Computed values

We ran r²SCAN+rVV10 on cubic ordered Sn₀.₅Ge₀.₅ [Fm3̄m] (remark: without LO-TO splitting) and found that its top optical phonon is 135 cm-1.

We ran DFT-PBEsol on tetragonal La₂RuAlO₆ [P4/mmm] (P = 12 GPa) and found that its lattice constant a is 3.792 Å, its lattice constant c is 7.565 Å, its density is 7.659 g/cm³, its mean distance to the nearest neighbour is 2.024 Å, its shortest distance from Al to its first shell of neighbours is 1.810 Å and its longest distance from Al to its first shell of neighbours is 1.896 Å.

We ran DFT-PBEsol on cubic perovskite PbSnO3 [Pm-3m] and found that its volume is 13.4 Å³/atom. When PbSnO3 (Fd-3m) is measured, the volume is 15.39 Å³/atom (diffraction).

When a 2D sheet of BiInSeTe₂ is calculated with revPBE, the calculated smallest direct gap is 0.949 eV.

When cubic Cr₃Pb [Pm3̄n] is calculated with DFT-PBE (remark: doubtful: it includes the strain energy of another functional's geometry), the energy of formation is 0.65 eV/atom.

When a 2D sheet of SnSe₂ is calculated with DFT-PBE, the electron affinity is 5.28 eV.

We ran MACE-MPA-0 (machine-learned potential) on tetragonal CoNi₆Cu [P4/mmm] (+1.6% axial strain in the [001] direction) and found that its volume is 11.1 Å³/atom.

We ran HSE06@PBE on hexagonal Na₂Se [P6₃/mmc] (P = 0.5 GPa) and found that its calculated smallest direct gap is 1.964 eV.